At the GFN1-xTB (tight binding) level, AlP [P42/mnm] shows an average volume per atom of 22.5 Å³/atom.
Experiment gives unstrained Tl2Ba2O5 (Pnma) a volume of 18.17 Å³/atom (diffraction). At the r2SCAN+SOC level, Tl2Ba2O5 [#46] (+1.2% biaxial strain in the (001) plane) shows an average volume per atom of 18.4 Å³/atom.
Experiment gives Co2P2O7 (C2/m) a volume of 11.36 Å³/atom (298 K, diffraction). According to optB88-vdW+U, Co2P2O7 (cobalt pyrophosphate) [#12] has an average volume per atom of 10.9 Å³/atom.
According to MACE-MPA-0 (machine-learned potential), AlBa3O5 [#140] has an average volume per atom of 17.7 Å³/atom.
At the DFT (PBEsol) level, MoKCs2I6 [#225] shows an average volume per atom of 44.0 Å³/atom.
According to r2SCAN+D3(BJ), Sb2O2Se [P21/m] has an average volume per atom of 22.8 Å³/atom.
At the mBEEF level, SnSi2 [#74] (at 1 GPa) shows an average volume per atom of 23.8 Å³/atom.
According to DFT (PBEsol), YZrP2 [R-3m] has an average volume per atom of 19.7 Å³/atom.
According to rVV10, InTi3N [#221] (+1% biaxial strain in the (001) plane) has an average volume per atom of 15.0 Å³/atom.
According to HSE06 hybrid DFT, PdPtNi2 [P4/mmm] has an average volume per atom of 13.6 Å³/atom.
According to DFT (PBEsol), Sr2SiGeO6 [#4] has an average volume per atom of 14.4 Å³/atom.
According to DFT (PBEsol), GaZnBa2 [#123] has an average volume per atom of 31.8 Å³/atom.
According to PET-OMAD-S (machine-learned potential), ScCN2F [#63] has an average volume per atom of 10.3 Å³/atom.
At the OFR2 level, CuMg2Pt3 [#164] shows an average volume per atom of 14.9 Å³/atom.
At the r2SCAN+rVV10 level, AlIn4PAs4 [#44] shows an average volume per atom of 26.4 Å³/atom.
At the MACE-MPA-0 (machine-learned potential) level, ScPt2Ga [I-4m2] shows an average volume per atom of 16.3 Å³/atom.
Experiment gives AgTi (P4/mmm) a volume of 17.17 Å³/atom (diffraction). According to HSE06 hybrid DFT, AgTi [#123] has an average volume per atom of 17.0 Å³/atom.
At the DFT (PBEsol) level, SnAg4Pt [#12] shows an average volume per atom of 17.1 Å³/atom.
According to r2SCAN meta-GGA, Sc2Ni2Ge [Immm] (+1% biaxial strain in the (010) plane) has an average volume per atom of 15.8 Å³/atom.
At the PET-OMat-S (machine-learned potential) level, V4WTa [#65] shows an average volume per atom of 14.7 Å³/atom.
According to LAK, Ga2Cu2ScCa [#164] has an average volume per atom of 19.2 Å³/atom.
At the r2SCAN+D3(BJ)-ATM level, Al2In2N3P [#8] (+1.5% uniaxial strain along [001]) shows an average volume per atom of 15.1 Å³/atom.
At the SCAN+rVV10 level, SnZr3O [#221] shows an average volume per atom of 17.9 Å³/atom.
Measurements on unstrained PtTe2 (P-3m1) find a volume of 24.43 Å³/atom (diffraction). According to rSCAN, 1T-platinum ditelluride (-0.8% biaxial strain in the (0001) plane) has an average volume per atom of 26.0 Å³/atom.
According to SCAN+rVV10, ZnAgNiSr [#160] has an average volume per atom of 21.1 Å³/atom.
At the SevenNet-0 (machine-learned potential) level, Ba2PtCu [R3m] shows an average volume per atom of 37.0 Å³/atom.
At the DFT (PBEsol) level, SiGe [R3] (at 7.5 GPa) shows an average volume per atom of 17.7 Å³/atom.
Experiment gives unstrained HgTe (F-43m) a volume of 34.01 Å³/atom (diffraction). According to rev-vdW-DF2, coloradoite (mercury telluride) (-1% uniaxial strain along [111]) has an average volume per atom of 36.9 Å³/atom.
At the DFT (PBEsol) level, BaSr3H6Br2 [Cm] shows an average volume per atom of 18.2 Å³/atom.
At the r2SCAN meta-GGA level, Sn2GeSe3 [#156] (-0.8% biaxial strain in the (11-20) plane) shows an average volume per atom of 26.2 Å³/atom.
According to mBEEF, Cd2Zn2KAs3 [#166] has an average volume per atom of 24.5 Å³/atom.
According to r2SCAN meta-GGA, TiCd2 [P6/mmm] has an average volume per atom of 19.7 Å³/atom.